Q: What does RPBE give for Cs2Hg3I8 in Cm (remark: it relaxed far from the starting structure)?
A: The formation energy per atom is -0.70 eV per atom.

Task: estimate the rVV10 result for orthorhombic Th2S3 in Pnma, No. 62.
Answer: formation energy per atom -2.04 eV per atom
Measurements on it find a formation enthalpy of -262 kcal/mol, or -2.272 eV/atom (298 K).

Q: What does BLYP give for rhombohedral Ni3S2 in R32, No. 155?
A: The formation energy per atom is -0.32 eV per atom.
Experiment gives it a formation enthalpy of -47.5 kcal/mol (298 K, H2-H2S equilibrium).

Q: What does r2SCAN+rVV10, corrected for spin-orbit coupling give for defect chalcopyrite HgGa2Se4?
A: The formation energy per atom is -0.60 eV per atom.

Task: estimate the vdW-DF2 result for cubic FeO in Fm-3m, No. 225.
Answer: formation energy per atom -1.13 eV per atom
Experimentally, FeO (Fm-3m) has a formation enthalpy of -272 kJ/mol, or -1.41 eV/atom (wüstite, 298.15 K, actual composition about Fe0.95O).

Q: What does HSE06+D3 give for monoclinic Tl2SnS3 in C2/m, No. 12?
A: The formation energy per atom is -0.46 eV per atom.

Q: What does r2SCAN give for GdPt2 in Fd-3m?
A: The formation energy per atom is -1.15 eV per atom.
When GdPt2 (Fd-3m) is measured, the formation enthalpy is -299.9 kJ/mol (powder, direct synthesis calorimetry).

Q: What does LDA give for wolframite-type MnWO4?
A: The formation energy per atom is -2.17 eV per atom.
When it is measured, the formation enthalpy is -315.52 kcal/mol, or -2.2804 eV/atom (298 K, derived using literature thermochemical data, hydrogen reduction equilibrium).

Task: estimate the r2SCAN result for double perovskite Cs2TlAgBr6.
Answer: formation energy per atom -1.22 eV per atom

Q: What does HSEsol give for cubic EuF2?
A: The formation energy per atom is -4.01 eV per atom.
Experiment gives it a formation enthalpy of -1188 kJ/mol.

Task: estimate the rev-vdW-DF2 result for orthorhombic SiS2 in Ibam.
Answer: formation energy per atom -0.66 eV per atom
In the lab, it shows a formation enthalpy of -250.6 kJ/mol (298 K).

Task: estimate the PBEsol result for lacunar spinel AlV4S8 in F-43m, No. 216.
Answer: formation energy per atom -1.06 eV per atom

Task: estimate the revPBE result for monoclinic Pb7O4(BO3)Br3 in C2/c, No. 15 (remark: it relaxed far from the starting structure).
Answer: formation energy per atom -1.24 eV per atom

Q: What does PBE give for hexagonal Pt2B in P63/mmc, No. 194?
A: The formation energy per atom is -0.18 eV per atom.

Task: estimate the PET-OMat (a learned potential that was trained on PBE), at its own relaxed structure and not DFT's result for orthorhombic InBr in Cmcm, No. 63.
Answer: formation energy per atom -0.70 eV per atom
As measured, InBr (Cmcm) has a formation enthalpy of -175.3 kJ/mol (298.15 K).

Task: estimate the PBE result for orthorhombic RbPSe6 in Pca21, No. 29.
Answer: formation energy per atom -0.35 eV per atom

Task: estimate the r2SCAN result for hambergite (Be2(BO3)(OH)).
Answer: formation energy per atom -2.54 eV per atom

Q: What does optB86b-vdW give for monoclinic Na2In2SiS6 in Cc, No. 9?
A: The formation energy per atom is -0.88 eV per atom.

Task: estimate the MS2 result for cubic CeRh3 in Pm-3m, No. 221.
Answer: formation energy per atom -0.60 eV per atom

Task: estimate the PBE result for fluorite CaF2.
Answer: formation energy per atom -3.92 eV per atom
Experimentally, it has a formation enthalpy of -1220 kJ/mol (298 K).

Q: What does revPBE+D3 give for monoclinic CuP2 in P21/c, No. 14?
A: The formation energy per atom is -0.12 eV per atom.
Experiment gives it a formation enthalpy of -29 kcal/mol (298 K).

Q: What does optB88-vdW give for Cs2NaBiCl6 in Fm-3m?
A: The formation energy per atom is -1.88 eV per atom.

Q: What does HSE06 give for orthorhombic NaGe3P3 in Pmc21, No. 26?
A: The formation energy per atom is -0.21 eV per atom.

Q: What does r2SCAN+D3 give for cubic double perovskite Ba2YbTaO6?
A: The formation energy per atom is -3.43 eV per atom.